formula	symmetry	system	functional	remark	result	measured
tetragonal SrHfO3	I4/mcm	-1.5% biaxial strain in the (110) plane	HSE06+BSE	-	binding energy of the lowest Q = 0 exciton 0.536 eV; BSE refractive index at 589 nm 2.132	-
HfTa$_2$VC$_2$	Pm	-	r²SCAN	-	DOS within ~0.2 eV of E$_F$ 0.576 states/eV per atom; direction-averaged ω$_p$ 3.504 eV; directionally averaged resistivity–mean free path product 13.87 10⁻¹⁶ Ω m²	-
Ca$_3$MgN	Pm$\bar{3}$m	-	r²SCAN	-	electron-phonon coupling constant λ 0.213; mean free path l$_e$ of conduction electrons at 300 K 9.799 nm	-
CsRb2KH4	P4/mmm	-4.5% biaxial strain in the (001) plane	HSE06	without LO-TO splitting	highest phonon wavenumber at q = 0 (without LO–TO splitting) 743 cm⁻¹	-
RuAl$_7$	P4/mmm	-	BEEF-vdW	-	V/N 15.4 Å³ per atom	-
ordered MgSe$_{0.5}$Te$_{0.5}$	I$\bar{4}$2d	-0.75% biaxial strain in the (100) plane	PBEsol	-	total energy per atom referenced to zero strain 0.405 meV/atom; ⟨σ$_∥$⟩ (tension positive) -0.284 GPa	-
TiSiC$_2$	R3m	at 1.5 GPa	r²SCAN	-	theoretical min. direct gap 1.651 eV	-
CoPtSi$_4$	P4/mmm	-	HSE06	-	theoretical bandgap 0.00 eV	-
MgRb₂SiTe₄	I-42m	-	TASK	-	conduction-band effective mass 0.54 mₑ	-
In$_6$N$_3$PAs$_2$	P31m	-	HSE06	without LO-TO splitting	highest phonon wavenumber at q = 0 (without LO–TO splitting) 507 cm⁻¹	-
Ca$_2$ScSe$_3$	Immm	on the lattice of Ca2LaSe3	LDA	-	theoretical bandgap 0.00 eV	-
Na2AgAuTe2	P-6m2	-	r²SCAN	without LO-TO splitting	highest phonon wavenumber at q = 0 (without LO–TO splitting) 166 cm⁻¹	-
YP$_5$ (yttrium pentaphosphide)	P2$_1$/m	-1.6% uniaxial strain along [010]	r2SCAN+D3(BJ)-ATM	-	total energy per atom referenced to zero strain 2.631 meV/atom; σ$_{uniaxial}$ (tensile > 0) -2.604 GPa	-
LaGe2NbO8	I-4m2	-	r²SCAN	-	V/N 12.7 Å³ per atom	-
CaYSb	P4/nmm	on the lattice of CaScSb	r²SCAN	doubtful	intrinsic resistivity at 300 K 63.6 uOhm cm	-
Ag$_3$PS$_4$ (silver orthothiophosphate)	Pmn2$_1$	-1% biaxial strain in the (100) plane	evGW0@r2SCAN	-	theoretical bandgap 2.31 eV	unstrained Ag3PS4 (Pmn21): optical gap 2.43 eV (at room temperature, by diffuse reflectance)
Cd$_4$Zn$_4$S$_7$Se	P3m1	-	PET-OMAD-S (machine-learned potential)	-	formation energy -0.68 eV/atom	-
GeSi5C6	P31m	-	evGW0@r2SCAN	-	theoretical bandgap 3.17 eV	-
NiB$_2$	Pmmn	-	PET-OMat-S (machine-learned potential)	-	V/N 8.0 Å³ per atom	-
ordered Ga$_{0.5}$In$_{0.5}$S	R$\bar{3}$m	-	TM	-	V/N 20.3 Å³ per atom	-
CuGeAsTe	R3m	-	LDA	-	formation energy -0.01 eV/atom	-
GaAlNAs	P222$_1$	+1% biaxial strain in the (010) plane	HSE06	-	theoretical bandgap 0.00 eV	-
In$_2$Ga$_3$NAs$_4$	R3m	-	r²SCAN	-	formation energy -0.29 eV/atom	-
LaAs$_2$O$_4$Br	P4/mmm	-	MACE-MPA-0 (machine-learned potential)	-	formation energy -1.73 eV/atom	-